{"compound": "InAlMg2", "space_group": "P2/m", "method": "GGA-PBEsol", "density [g/cm³]": 3.742, "mean distance to the nearest neighbour [Å]": 3.022, "mean distance from Al to its 12 nearest neighbours [Å]": 3.106, "mean distance from In to its 12 nearest neighbours [Å]": 3.106}
{"compound": "AgCuIn2S4", "space_group": "I-4", "system": "(100) surface, 8.4 Å film", "method": "PBE+D3(BJ)", "electron affinity [eV]": 4.15}
{"compound": "rock-salt PbSe(0 0 1)", "system": "12.3 Å film", "method": "r²SCAN", "electron affinity [eV]": 3.34, "measured": "PbSe (Fm-3m): electron affinity = 4.2 eV"}
{"compound": "BaCaF4", "space_group": "R-3m", "system": "(11-20) surface, 10.3 Å film", "method": "GGA-PBEsol", "ionization energy [eV]": 6.33}
{"compound": "Fe4Ni", "space_group": "I4/m", "system": "(110) surface, 13.5 Å film", "method": "GGA-PBE", "calculated band gap [eV]": 0.00}
{"compound": "TaNb", "space_group": "Cmmm", "system": "(100) surface, 9.8 Å film", "method": "MACE-MPA-0 (machine-learned potential)", "surface energy [J/m2]": 2.36}
{"compound": "Sn4S5TeSe2", "space_group": "Cm", "method": "PET-OMat-S (machine-learned potential)", "bulk modulus [GPa]": 35}
{"compound": "monoclinic Nb6C5(1 1 0)", "system": "4.5 Å film", "method": "BLYP", "work function [eV]": 2.65}
{"compound": "Al2PAs", "space_group": "P3m1", "system": "neutral As vacancy (site 2 of 3), 48-atom cell", "method": "GGA-PBEsol", "remark": "doubtful: the moment doesn't fit the electron count, so bands are partly filled on this k-mesh", "net spin moment of the cell [μB]": 0.778, "largest spin moment on one atom [μB]": 0.052}
{"compound": "galena (PbS)", "space_group": "Fm-3m", "system": "(1 1 0)-oriented surface, 12.5 Å film", "method": "GGA-PBEsol", "calculated smallest direct gap [eV]": 0.976, "measured": "bulk PbS (rocksalt, Fm-3m): smallest direct gap = 0.41 eV (300 K, direct)"}
{"compound": "Cr2WMoSi8", "space_group": "P-1", "method": "r²SCAN+rVV10", "volume [Å³/atom]": 12.5}
{"compound": "cubic ZrC(0 0 1)", "system": "7.0 Å film", "method": "r²SCAN", "density of states within about 0.2 eV of the Fermi level [states/eV per atom]": 0.161}
{"compound": "D023 HfAl3", "space_group": "I4/mmm", "system": "(100) surface, 5.9 Å film", "method": "GGA-PBE", "density of states within about 0.2 eV of the Fermi level [states/eV per atom]": 0.608}
{"compound": "MgZn3O4", "space_group": "R3m", "method": "HSEsol", "calculated smallest direct gap [eV]": 2.681, "measured": "Mg0.25Zn0.75O (alloy, wurtzite, P63mc): band gap = 3.8 eV (film, 300 K, optical absorption)"}
{"compound": "PtSnSe4", "space_group": "P-3m1", "method": "LDA", "density of states within about 0.4 eV of the Fermi level [states/eV per atom]": 0.155}
{"compound": "MgSiO3(0 0 1)", "space_group": "C2/m", "system": "11.1 Å film", "method": "PBE+D3(BJ)", "ionization energy [eV]": 6.19}